{"formula": "C3H9Br2IO", "sg": "C2/c", "xc": "r2SCAN meta-GGA", "V/N [Å³/atom]": 14.5}
{"formula": "La₄Ti₃O₁₂", "sg": "#148", "case": "-0.8% (0001) biaxial strain", "xc": "mBJ", "theoretical bandgap energy [eV]": 3.81, "observed": "unstrained La4Ti3O12 (R-3): band gap = 3.95 eV (powder, diffuse reflectance onset)"}
{"formula": "Zr₂PdLi₃Al₂", "sg": "#156", "xc": "HSE06 hybrid DFT", "remark": "doubtful: this method may have relaxed the cell to another structure than the given one", "E_form [eV/atom]": -0.19}
{"formula": "zinc polonide", "sg": "#186", "case": "+2% (0001) biaxial strain", "xc": "DFT-LDA", "V/N [Å³/atom]": 31.0, "observed": "unstrained ZnPo (F-43m): volume = 31.39 Å³/atom (diffraction)"}